| formula | space group | case | method | remark | result | experiment |
|---|---|---|---|---|---|---|
| Ni3Ir2Co5 | P3m1 | - | vdW-DF-cx | - | density of states within about 0.2 eV of the Fermi level 1.312 states/eV per atom; spin polarisation near the Fermi level -27.40 %; largest spin moment on one atom 1.673 μB | - |
| NbMoS4 (niobium molybdenum sulfide) | - | 2D sheet | r2SCAN | - | energy of formation -1.08 eV per atom | - |
| GeSi2 | P-3m1 | -1.2% biaxial strain in the (0001) plane | GFN1-xTB (tight binding) | - | volume 22.3 Å³ per atom | - |
| Ti4InPbN2 | P-6m2 | -1.2% biaxial strain in the (0001) plane | LDA | - | density of states within about 0.2 eV of the Fermi level 0.704 states/eV per atom | - |
| rhombohedral TaSn2S6 (tantalum tin sulfide) | R-3 | - | r²SCAN+rVV10 | - | energy of formation -0.78 eV per atom | - |
| double perovskite Ba2CdWO6 | Fm-3m | at 12 GPa | PBEsol | - | calculated band gap 2.87 eV | - |
| CdSn3O4 | I4mm | - | OFR2 | - | calculated smallest direct gap 1.267 eV | - |
| rhombohedral CaInI3 (calcium indium iodide) | R3m | - | DD-r²SCANH | - | calculated smallest direct gap 5.193 eV | - |
| tetragonal Fe3Al4 intermetallic | I4/mmm | - | PBEsol | doubtful: the cell is unstable against strain in DFT | bulk modulus 147 GPa | - |
| La5CSe4 | I4 | - | AM05 | doubtful: it includes the strain energy of another functional's geometry | energy of formation -1.58 eV per atom | - |
| tetragonal Mo3Pt12Al intermetallic | P4/mmm | - | PBEsol | - | density of states within about 0.4 eV of the Fermi level 0.954 states/eV per atom; spin polarisation near the Fermi level 15.70 %; largest spin moment on one atom 1.348 μB | - |
| monoclinic Co2Pt2Ni3 intermetallic | C2/m | - | r2SCAN | - | volume 12.2 Å³ per atom | - |
| cubic PuGe3 (plutonium germanide) | Pm-3m | - | PBEsol | not the ground state | energy of formation -0.53 eV per atom | - |
| monoclinic C7H6N2O8 | C2 | - | r2SCAN | - | calculated band gap 2.51 eV | - |
| rhombohedral InGaAs2 (indium gallium arsenide) | R-3m | - | r2SCAN | - | density of states within about 0.2 eV of the Fermi level 0.533 states/eV per atom; mean Fermi velocity 7.635 10⁵ m/s | - |
| tetragonal ScZrRuIn intermetallic | P4mm | - | HSE06 | - | energy of formation -0.67 eV per atom | - |
| NaIn3As2Se2 | P-4m2 | on the lattice of CuIn3As2Se2 | SG4 | - | mean electron mass 0.07 electron masses | - |
| cubic Ta3Pd intermetallic | Pm-3n | - | MS-B86bl | - | density of states within about 0.2 eV of the Fermi level 1.027 states/eV per atom | - |
| rhombohedral Sc2SbSe | R-3m | - | MACE-MPA-0 (machine-learned potential) | without LO-TO splitting | top optical phonon 182 cm⁻¹ | - |
| rhombohedral C6H18Cr2N12 | R-3 | +1.6% uniaxial strain along [1-100] | PBEsol+DMFT | - | largest lasting moment of a d shell in the paramagnet 3.100 μB; largest instantaneous moment of a d shell 3.255 μB | - |
| Pb2YNbO6 | C2/m | +2.4% biaxial strain in the (001) plane | PET-OMat-S (machine-learned potential) | - | volume 15.1 Å³ per atom | - |
| rhombohedral CdGa4Sb4S | R3m | - | SCAN | doubtful: the gap is so narrow that the bands may be crossed or inverted | calculated band gap 0.06 eV | - |
| Au | - | +1.2% uniaxial strain along [110] | WC | - | density of states within about 0.2 eV of the Fermi level 0.291 states/eV per atom; mean Fermi velocity 13.24 10⁵ m/s | - |
| D022 NbPd3 | - | - | PBEsol | - | volume 15.0 Å³ per atom | volume 15.01 Å³/atom (diffraction) |
| ScRh2NiB | P4/mmm | - | PET-OMat-S (machine-learned potential) | - | energy of formation -0.70 eV per atom | - |
| Nb2MnRu3 | P4/mmm | - | WC | not the ground state | volume 14.9 Å³ per atom | - |
| cubic Mn3VRh4 intermetallic | Im-3m | - | PET-OMat-S (machine-learned potential) | - | volume 14.0 Å³ per atom | - |
| trigonal Rb2KCrI6 (rubidium potassium chromium iodide) | P-3m1 | - | PBEsol | - | energy of formation -1.20 eV per atom | - |
| NbIr | Pmma | - | PBEsol | - | reflectance at 589 nm 55.95 %; extinction coefficient at 589 nm 3.396; refractive index at 193 nm 1.270; extinction coefficient at 193 nm 2.636 | - |
| monoclinic ScNb2O6 (scandium niobium oxide) | P21 | -1% uniaxial strain along [100] | r2SCAN | - | volume 11.9 Å³ per atom | - |
| L12 MnPt3 | - | - | revTPSS | - | net moment 1.07 μB per atom | saturation moment per atom 1.01 μB (Cu3Au type, 0 K, ordered state) |
| rhombohedral Mo6Al7 intermetallic | R-3m | +2% uniaxial strain along [0001], other dimensions held | HSE06 | - | calculated band gap 0.00 eV | - |